Experimentally, ZrCl4 (P2/c) has a = 6.361, b = 7.407, c = 6.256 Å (X-ray diffraction, on the paper's own axes) and a density of 2.8 g/cm³ (monoclinic). We ran r2SCAN+D3(BJ) on monoclinic ZrCl₄ (space group P2/c) and found that its lattice constant a is 6.323 Å, its unit-cell parameter b is 7.364 Å, its lattice parameter c is 6.225 Å, its ρ_calc is 2.825 g/cm³, its mean distance to the closest neighbouring atom is 2.393 Å and its conventional-cell β is 109.1 degrees.